Simulation summary

We ran PET-OMat-S (machine-learned potential) on CoRuMoNb (Pmmm) (+0.5% biaxial strain in the (100) plane) and found that its mean atomic volume is 14.6 A^3/atom.

We ran PET-OMat-S (machine-learned potential) on Mn₂SrP₂ (P3̄m1) and found that its mean atomic volume is 18.2 A^3/atom.

We ran rev-vdW-DF2 on 3R-MoSSe and found that its mean atomic volume is 19.4 A^3/atom.

We ran PBE on PrFeNi3B (P6/mmm) and found that its mean atomic volume is 13.2 A^3/atom.

When Ni₃Ti₃Ge₂Si (P6̄) is calculated with r2SCAN, the mean atomic volume is 13.5 A^3/atom.

We ran PET-OMat-S (machine-learned potential) on Ni₆Pd₃Fe₂Mn (Pmm2) (+1.6% biaxial strain in the (001) plane) and found that its mean atomic volume is 12.6 A^3/atom.

We ran PBE on BaZrO3 (P63/mmc) and found that its mean atomic volume is 17.4 A^3/atom. Measurements on BaZrO3 (Pm-3m) find a volume of 14.73 Å³/atom (diffraction).

When Li₄CS₆O (P31m) is calculated with PBE+D3, the mean atomic volume is 15.4 A^3/atom.

When Cd₂SSe (P3m1) is calculated with PET-MAD-S 1.6 (machine-learned potential), the mean atomic volume is 27.0 A^3/atom.

When lithium scandium tetrafluoride (LiScF₄) (R3̄m) is calculated with SevenNet-0 (machine-learned potential), the mean atomic volume is 11.5 A^3/atom.

We ran rSCAN on Sc₃HfN₄ (Pm3̄m) and found that its mean atomic volume is 11.3 A^3/atom.

When rutile iridium oxide (-0.8% uniaxial strain along [100]) is calculated with PET-MAD-S 1.6 (machine-learned potential), the mean atomic volume is 10.6 A^3/atom. As measured, unstrained IrO2 (P42/mnm) has a volume of 10.68 Å³/atom (diffraction).

When LaAg₂Mg (Fm3̄m) is calculated with PBE, the mean atomic volume is 24.0 A^3/atom.

We ran PET-OMat-S (machine-learned potential) on SnGe₃Se₄ (C2/m) (-0.5% biaxial strain in the (001) plane) and found that its mean atomic volume is 23.9 A^3/atom.

When Sn2GeSe6 (C2/m) (-2.4% biaxial strain in the (001) plane) is calculated with PBE+D3(BJ), the mean atomic volume is 23.9 A^3/atom.

We ran PBE on Al₂CuCo (Fm3̄m) and found that its mean atomic volume is 12.4 A^3/atom.

When NbTaN₂ (Imm2) is calculated with PBEsol, the mean atomic volume is 10.7 A^3/atom.

When Sn₂Ge₅Pb (R3m) is calculated with PET-OMat-S (machine-learned potential), the mean atomic volume is 29.1 A^3/atom.

When SnNbCa₂O₆ (P4/mmm) is calculated with SevenNet-0 (machine-learned potential), the mean atomic volume is 13.5 A^3/atom.

We ran PBE on CrZrCN (R3m) (at 5 GPa) and found that its mean atomic volume is 10.6 A^3/atom.

We ran LDA on TaTiSi₄ (P2₁/m) (P21/m order with 33% unlike pairs) and found that its mean atomic volume is 14.1 A^3/atom.

We ran PW91 on HfTiC₂ (P4/mmm) and found that its mean atomic volume is 11.5 A^3/atom.

We ran PBEsol on AlGa3AsP3 (R3m) and found that its mean atomic volume is 20.8 A^3/atom.

We ran PET-MAD-S 1.6 (machine-learned potential) on ZnBa₃P₂S (P4/mmm) and found that its mean atomic volume is 33.4 A^3/atom.

When PdPtSeTe (Pmm2) is calculated with LDA, the mean atomic volume is 23.4 A^3/atom.

We ran LAK on rock-salt ScN (Fm-3m) (+2.4% biaxial strain in the (001) plane) and found that its mean atomic volume is 12.1 A^3/atom. Experimentally, unstrained ScN (Fm-3m) has a volume of 10.94 Å³/atom (diffraction).

When Sn₂Co₃S₂ (R3̄m) is calculated with PBEsol, the mean atomic volume is 15.0 A^3/atom. Experiment gives it a volume of 15.54 Å³/atom (diffraction).

We ran revPBE on TaTiN2 (P4/mmm) and found that its mean atomic volume is 10.4 A^3/atom.

When Ta₂LuYO₈ (P2) (at 1.5 GPa) is calculated with MACE-MPA-0+D3(BJ) (machine-learned potential), the mean atomic volume is 12.0 A^3/atom.

When pyrite-type CdS₂ is calculated with PBE, the mean atomic volume is 21.9 A^3/atom.

When rock-salt tin antimonide is calculated with r2SCAN+rVV10, the mean atomic volume is 28.5 A^3/atom. As measured, it has a volume of 28.79 Å³/atom (diffraction).

When germanium nitride (Ge₃N₄) (I4̄3d) is calculated with PBEsol, the mean atomic volume is 11.4 A^3/atom.